DFT results

At the r2SCAN+rVV10 level, beta-BiI in No. 12 shows a net magnetic moment of 0.00 μB/atom.
At the r²SCAN level, Ti3O4 in No. 62 shows a net magnetic moment of 0.00 μB/atom.
At the r²SCAN level, Ca4PtGa12 in Im-3m shows a net magnetic moment of 0.00 μB/atom.
According to r²SCAN, Cs8HgIn10 in No. 126 has a net magnetic moment of 0.00 μB/atom.
According to r²SCAN, CaAl3C3 in No. 194 (remark: the magnetic order is undecided) has a net magnetic moment of 0.08 μB/atom.
At the r²SCAN level, BaMgF4 in No. 36 shows a net magnetic moment of 0.00 μB/atom.
At the HSE06 level, KTmMo2O8 in No. 60 (remark: 4f moments left out) shows a net magnetic moment of 0.00 μB/atom.
According to r²SCAN, La4YCu in Cmcm has a net magnetic moment of 0.00 μB/atom.
According to r²SCAN, YScAl6 in P4/mmm has a net magnetic moment of 0.00 μB/atom.
According to r2SCAN+rVV10, KAu8Ga14 in No. 164 has a net magnetic moment of 0.00 μB/atom.
At the r²SCAN level, PmMgGe in I4/mmm (remark: 4f moments left out) shows a net magnetic moment of 0.00 μB/atom.
At the r2SCAN+rVV10 level, PbBi3 in No. 164 shows a net magnetic moment of 0.00 μB/atom.
At the r2SCAN+rVV10 level, AgGa3Te5 in No. 146 shows a net magnetic moment of 0.00 μB/atom.
According to r²SCAN, Pd5CuHg3 in No. 12 has a net magnetic moment of 0.00 μB/atom.
At the r²SCAN level, Y2Bi5Ga2O11 in No. 39 shows a net magnetic moment of 0.00 μB/atom.
At the r²SCAN level, YCoTe in No. 216 shows a net magnetic moment of 0.00 μB/atom.
At the HSE06 level, TiSiO4 in No. 65 shows a net magnetic moment of 0.00 μB/atom.
According to r²SCAN, Ti2GeO6 in No. 60 has a net magnetic moment of 0.00 μB/atom.
According to r2SCAN+rVV10, ordered TlIn0.5Ga0.5Te2 in No. 15 has a net magnetic moment of 0.00 μB/atom.
Measurements on MnFeCoSi (F-43m) find a saturation moment per atom of 0.925 μB (quaternary Heusler, Y-type (LiMgPdSn)). At the r²SCAN level, MnFeCoSi in No. 216 shows a net magnetic moment of 1.00 μB/atom.
According to PBEsol, KPt3P in No. 99 has a net magnetic moment of 0.00 μB/atom.
According to r2SCAN+rVV10, ordered InAs0.25P0.75 in No. 38 has a net magnetic moment of 0.00 μB/atom.
At the r²SCAN level, TiV4B6 in No. 65 shows a net magnetic moment of 0.00 μB/atom.
At the r2SCAN+rVV10 level, InTaN2 in No. 122 shows a net magnetic moment of 0.00 μB/atom.